compound	symmetry	case	theory	remark	average volume per atom [Å³/atom]	observed
PtAu	P-6m2	+1.5% biaxial strain in the (0001) plane	PET-OMAD-S (machine-learned potential)	-	16	-
ordered Mg0.75Hg0.25F2	Pmmm, #47	-	SevenNet-l3i5+D3(BJ) (machine-learned potential)	-	13	-
Ga3AlN4	P-43m	+3% biaxial strain in the (110) plane	PET-OMat-S (machine-learned potential)	-	12	-
lead niobate	R3, #146	biaxially strained by -1% in the (0001) plane	PET-OMAD-S (machine-learned potential)	doubtful	13	unstrained PbNb2O6 (R3m): volume 13.62 Å³/atom (diffraction)
AgTaO3	R-3c	-	CHGNet 0.3.0 (machine-learned potential)	-	12	AgTaO3 (R3c): volume 12.10 Å³/atom (diffraction)
MoNi2Al	Fm-3m, #225	-	EAM (force field)	-	14	-
In4NPAs2	P-42m, #111	-	PET-MAD-S 1.6 (machine-learned potential)	-	24	-
Ti3Bi	P63/mmc, #194	-	SevenNet-l3i5 (machine-learned potential)	-	19	-
ordered In0.5Ga0.5Sb	P3m1, #156	-	PET-MAD-S 1.6 (machine-learned potential)	-	32	-
Ge2SiC	P3m1	+3% biaxial strain in the (0001) plane	PBE	-	18	-
HfGe2SiO8	Pm, #6	biaxially strained by -0.8% in the (001) plane	SevenNet-0 (machine-learned potential)	-	10	-
SrCdPb2S6	I-42m, #121	-	SevenNet-l3i5 (machine-learned potential)	-	28	-